At the r2SCAN level, B substituting for Si (site 3 of 5) in 15R-SiC (space group R3m) (1 in 20) shows a calculated largest spacing between adjacent energy levels near the Fermi level of 2.259 eV and a calculated gap between the highest occupied and lowest unoccupied levels of 0.000 eV. As measured, undoped SiC (15R, R3m) has a band gap of 3.0 eV (indirect). According to HSE06, TiSi2O6 (space group C222) has a calculated largest spacing between adjacent energy levels near the Fermi level of 6.030 eV and a calculated gap between the highest occupied and lowest unoccupied levels of 6.030 eV. At the GFN1-xTB (tight binding) level, substitutional P on the C site (next to 3 C and 1 Si) in SiC7 (space group P-43m, cubic) (1 in 28) shows a calculated largest spacing between adjacent energy levels near the Fermi level of 2.048 eV and a calculated gap between the highest occupied and lowest unoccupied levels of 0.000 eV. According to HSEsol, substitutional B on the C site (site 1 of 2) in ordered Sn0.25Si0.75C (space group R3m, rhombohedral) (under -0.5% of biaxial strain in the (111) plane (on the ordered crystal's own axes), 1 in 16) has a calculated largest spacing between adjacent energy levels near the Fermi level of 1.587 eV and a calculated gap between the highest occupied and lowest unoccupied levels of 0.000 eV. According to HSE06, Sn3GeSi2 (space group P3m1, trigonal) has a calculated largest spacing between adjacent energy levels near the Fermi level of 0.467 eV and a calculated gap between the highest occupied and lowest unoccupied levels of 0.467 eV. At the PBE level, substitutional As on the C site (next to 4 Si) in ordered Sn0.125Si0.875C (space group F-43m, cubic) (3.12% As) shows a calculated largest spacing between adjacent energy levels near the Fermi level of 1.246 eV and a calculated gap between the highest occupied and lowest unoccupied levels of 0.000 eV. According to BLYP, sodium barium silicide (Na2BaSi4) (space group Ima2, orthorhombic) has a calculated largest spacing between adjacent energy levels near the Fermi level of 1.083 eV and a calculated gap between the highest occupied and lowest unoccupied levels of 1.083 eV. At the PBE level, substitutional B on the C site in magnesite (magnesium carbonate) (space group R-3c, rhombohedral) (12.5% B) shows a calculated largest spacing between adjacent energy levels near the Fermi level of 4.762 eV and a calculated gap between the highest occupied and lowest unoccupied levels of 0.175 eV. At the HSE06@PBE level, LaLiOS (space group P4/nmm, tetragonal) shows a calculated largest spacing between adjacent energy levels near the Fermi level of 4.341 eV and a calculated gap between the highest occupied and lowest unoccupied levels of 4.341 eV. According to LDA, W2Mo2S7Se (space group P3m1, trigonal) has a calculated largest spacing between adjacent energy levels near the Fermi level of 0.684 eV and a calculated gap between the highest occupied and lowest unoccupied levels of 0.684 eV. At the HSE06@PBE level, a neutral O interstitial in hexagonal trisodium antimonide (24-atom cell) shows a calculated largest spacing between adjacent energy levels near the Fermi level of 1.006 eV and a calculated gap between the highest occupied and lowest unoccupied levels of 1.006 eV. Experiment gives Na3Sb (hexagonal, Na3As type, P63/mmc) a band gap of 1.1 eV (n-type). At the HSE06 level, a neutral missing O atom (site 2 of 5) in ordered Mg0.2Zn0.8O (space group R3m, rhombohedral) (30-atom cell) shows a calculated largest spacing between adjacent energy levels near the Fermi level of 1.725 eV and a calculated gap between the highest occupied and lowest unoccupied levels of 1.725 eV. As measured, Mg0.2Zn0.8O (wurtzite, P63mc) has a band gap of 3.58 eV (film, 300 K, UV-Vis transmittance and reflectance). At the HSE06 level, a neutral missing Cs atom (site 2 of 2) in cesium gold copper oxide (Cs6AuCuO2) (space group P-6m2, hexagonal) (30-atom cell) (remark: doubtful) shows a calculated largest spacing between adjacent energy levels near the Fermi level of 1.771 eV. According to HSE06, B4NP3 (space group Pmm2, orthorhombic) has a calculated largest spacing between adjacent energy levels near the Fermi level of 1.498 eV and a calculated gap between the highest occupied and lowest unoccupied levels of 1.498 eV. According to PBE0@PBE, indium gallium aluminum nitride (InGa6AlN8) (space group Cm, monoclinic) has a calculated largest spacing between adjacent energy levels near the Fermi level of 3.205 eV and a calculated gap between the highest occupied and lowest unoccupied levels of 3.205 eV. At the HSEsol level, a neutral missing P atom (next to 1 Al and 3 Ga) in indium gallium aluminum phosphide (InGaAlP3) (space group P3m1, trigonal) (24-atom cell) shows a calculated largest spacing between adjacent energy levels near the Fermi level of 0.283 eV and a calculated gap between the highest occupied and lowest unoccupied levels of 0.000 eV. According to PBE, WO3 (tungstia) (space group P4/nmm, tetragonal) has a calculated largest spacing between adjacent energy levels near the Fermi level of 0.562 eV and a calculated gap between the highest occupied and lowest unoccupied levels of 0.562 eV. When WO3 (P21/c) is measured, the band gap is 2.75 eV (crystalline). According to HSEsol, a 2D sheet of Bi2Sb2S3Te3 has a calculated largest spacing between adjacent energy levels near the Fermi level of 1.072 eV and a calculated gap between the highest occupied and lowest unoccupied levels of 1.072 eV. According to r2SCAN, substitutional As on the Ge site (site 1 of 3) in ordered Ge0.3Si0.7 (space group Imm2, orthorhombic) (6.67% As) has a calculated largest spacing between adjacent energy levels near the Fermi level of 0.668 eV and a calculated gap between the highest occupied and lowest unoccupied levels of 0.000 eV. In the lab, Ge0.3Si0.7 (alloy, amorphous) shows an optical gap of 1.5 eV (film, hydrogenated amorphous alloy). According to HSE03, a neutral missing I atom (site 1 of 2) in β-bismuth(I) iodide (24-atom cell) has a calculated largest spacing between adjacent energy levels near the Fermi level of 0.727 eV, a calculated gap between the highest occupied and lowest unoccupied levels of 0.000 eV, a total magnetization of the cell of 1 μB and a maximum local spin moment of 0.239 μB. When BiI (C2/m) is measured, the band gap is 0.14 eV (ARPES on cleaved). According to HSE06@PBE, a neutral Mg interstitial in MgO (magnesium monoxide) (space group P42/mnm, tetragonal) (32-atom cell) has a calculated largest spacing between adjacent energy levels near the Fermi level of 3.940 eV and a calculated gap between the highest occupied and lowest unoccupied levels of 1.140 eV. As measured, undoped MgO (Fm-3m) has a band gap of 7.77 eV (reflectance). According to PBEsol, thallium gallium titanium sulfide (TlGaTi2S6) (space group Pmm2, orthorhombic) has a calculated largest spacing between adjacent energy levels near the Fermi level of 0.565 eV and a calculated gap between the highest occupied and lowest unoccupied levels of 0.565 eV. At the HSE06 level, substitutional Bi on the Se site (site 1 of 4) in WMoSe2Te2 (space group P3m1, trigonal) (1 in 16) shows a calculated largest spacing between adjacent energy levels near the Fermi level of 0.246 eV and a calculated gap between the highest occupied and lowest unoccupied levels of 0.000 eV. According to revPBE+D3(BJ), substitutional Zn on the Ag site in Ag3BO3 (silver(I) orthoborate) (space group R-3c, rhombohedral) (1 in 12) has a calculated largest spacing between adjacent energy levels near the Fermi level of 0.498 eV and a calculated gap between the highest occupied and lowest unoccupied levels of 0.000 eV.